According to MACE-MPA-0 (machine-learned potential), NbVN$_2$ (Pmma, orthorhombic) has a volume per atom of 9.8 A^3/atom.
According to PBEsol+U, NiBi2HfO6 (R3) has a volume per atom of 13.1 A^3/atom.
According to SevenNet-0+D3(BJ) (machine-learned potential), wurtzite ZnS (-1% strain applied along the [11$\bar{2}$0] axis) has a volume per atom of 19.5 A^3/atom. When unstrained ZnS (P63mc) is measured, the volume is 19.81 Å³/atom (diffraction).
According to PBEsol, fcc Cu has a volume per atom of 11.4 A^3/atom. Experiment gives Cu (Fm-3m) a volume of 11.50 Å³/atom (diffraction).
According to PET-MAD-S 1.6 (machine-learned potential), RuNiGe$_4$ (R$\bar{3}$m, rhombohedral) (-1% strain applied along the [11$\bar{2}$0] axis) has a volume per atom of 16.0 A^3/atom.
At the SevenNet-l3i5 (machine-learned potential) level, BePbSeS (Pmm2) shows a volume per atom of 24.2 A^3/atom.
According to LDA, ordered YSc$_{0.5}$In$_{0.5}$N$_2$ (P2/m, monoclinic) has a volume per atom of 12.9 A^3/atom.
At the PBEsol level, AgSeVO$_5$ (Pbcm, orthorhombic) ((100)-plane biaxial strain: -1.5%) shows a volume per atom of 13.2 A^3/atom.